thorium oxide sulfide [P4/nmm] | HSE06 | calculated band-gap energy: 2.05 eV [measured: optical gap 2.22 eV (at an unstated temperature, by optical absorption, on a single crystal)]
Cs<sub>2</sub>InNbS<sub>4</sub> [I-42m] | HSE06 | calculated band-gap energy: 2.23 eV
Ca6Tl5F2 [I4/mmm] | r²SCAN+rVV10 | calculated band-gap energy: 0.00 eV
Ti<sub>2</sub>Ge<sub>2</sub>AsTe [P4mm] | r²SCAN | calculated band-gap energy: 0.00 eV
InGaTeO<sub>6</sub> [P312] | HSE06 | calculated band-gap energy: 2.12 eV
LaRh2Ge2 [I4/mmm] | r²SCAN+rVV10 | calculated band-gap energy: 0.00 eV
Li5CuI6 [P31m] | HSE06 | calculated band-gap energy: 4.54 eV
Rb3(NO2)Br2 [P1] | DD-r²SCANH with spin-orbit coupling | calculated band-gap energy: 7.27 eV
Na2LiTl2 [I4/mmm] | r²SCAN | calculated band-gap energy: 0.00 eV
NH<sub>4</sub>Ga(HPO<sub>3</sub>)<sub>2</sub> [P6<sub>3</sub>] | HSE06 | calculated band-gap energy: 6.59 eV
AgI<sub>2</sub> [R-3m] | r²SCAN+rVV10 | calculated band-gap energy: 0.36 eV
Ba<sub>5</sub>Zr<sub>2</sub>O<sub>9</sub> [P2/c] | r²SCAN | calculated band-gap energy: 3.51 eV